At the r2SCAN+rVV10 level, PaLa₃O₇ (Cmcm) shows a net magnetization of 0.00 μ_B/atom. According to r2SCAN+rVV10, ZnCl2 (P42/mnm) has a heat of formation of -1.36 eV per atom. Experiment gives ZnCl2 (Pna21) a formation enthalpy of -415.1 kJ/mol (at 298 K). According to RPBE, the (010) surface of Ta16Au3C8Sb3 (Imm2) (slab: large) has an E_ad of H using RPBE of 0.39 eV. According to r2SCAN meta-GGA, ZnPd₂Si(331) surface (Fm3̄m) has a workfunction of 4.81 eV. At the HSE06 with spin-orbit coupling level, Mg3N6Te2 (C2/m) shows a ΔE_g (smallest vertical gap minus band gap, HSE06 with SOC) of 0.15 eV and a SOC-induced band gap narrowing (HSE06) of -0.01 eV. At the HSE06 hybrid DFT level, NiBi₂O₆ (P4₂/mnm) shows a calculated smallest direct gap of 0.78 eV, a density ρ of 8.49 g cm⁻³ and a formation energy ΔE_cp relative to the most competing phases of 72 meV atom⁻¹. At the r2SCAN meta-GGA level, ZrHfSe (P4/nmm) shows a density ρ of 9.05 g cm⁻³, a formation energy ΔE_cp relative to the most competing phases of 72 meV atom⁻¹, a cohesion energy of 5.84 eV per atom and a density of states at the Fermi energy of 0.42 per eV per atom. At the r2SCAN meta-GGA level, Mo₆Ti₃₀BaN₃₉ (P3̄1m) shows a mean atomic volume of 10.3 Å³/atom. At the r2SCAN meta-GGA level, the (110) surface of CsCl-type IrGa (Pm-3m) shows an E_surf of 1.16 J m⁻². According to r2SCAN meta-GGA, strontium metavanadate (Pnma) has a net magnetization of 0.00 μ_B/atom. According to r2SCAN meta-GGA, Ru₂Pb₂O₇ pyrochlore has a density ρ of 8.77 g cm⁻³, a cohesion energy of 4.65 eV per atom and a density of states at the Fermi energy of 0.48 per eV per atom. At the HSE06+D3 level, N₂H₈ThW₆S₂₀Br₈Cl₆ (P1̄) shows a calculated smallest direct gap of 3.03 eV, a calculated band gap with SOC of 2.97 eV, a density ρ of 4.34 g cm⁻³ and a formation energy ΔE_cp relative to the most competing phases of 103 meV atom⁻¹. According to r2SCAN meta-GGA, copper(I) selenide(001) surface (P4₃2₁2) (remark: perhaps lowered by a distortion) has an E_surf of 0.37 J m⁻². According to HSE06 hybrid DFT, LiCu2NbS4 (P31) has a calculated bandgap energy of 2.79 eV. According to r2SCAN+rVV10, CaBaSi (P4/nmm) has a density ρ of 3.42 g cm⁻³, a formation energy ΔE_cp relative to the most competing phases of -36 meV atom⁻¹ and a cohesion energy of 3.64 eV per atom. At the r2SCAN meta-GGA level, La₂ON(210) surface (P4/mmm) shows a workfunction of 2.23 eV. At the r2SCAN meta-GGA level, Hf₄AgC₂S₄ (P2/m) shows a heat of formation of -1.31 eV per atom. According to DFT (PBEsol), Zr₈Ge₈Sb₂AsTe₅ (Cmm2) has a heat of formation of -0.82 eV per atom. At the r2SCAN meta-GGA level, Al₁₅Lu₁₇O₄₈ (P1̄) shows a heat of formation of -3.60 eV per atom. According to r2SCAN+U, a neutral vacancy on the O sublattice (V_O) in Ta₂Ti₂₂O₄₉ (Pmm2) (in the oxygen-rich limit) has a defect formation energy of 1.05 eV. At the r2SCAN meta-GGA level, Sc4Hf2C4IBr (Pmma) shows a modulus of rigidity (G) of 84 GPa and a Young's modulus of 204 GPa. According to r2SCAN meta-GGA, Pt₅La₂B₂(001) surface (P4/mmm) has an E_surf of 0.73 J m⁻². According to HSE06 hybrid DFT, SrO2·8H2O (P2/c) has a calculated smallest direct gap of 5.63 eV and a calculated band gap with SOC of 5.60 eV. According to SCAN, Nb₄CaSr₃Si₂O₁₄ (P2₁) has a calculated bandgap energy of 1.47 eV.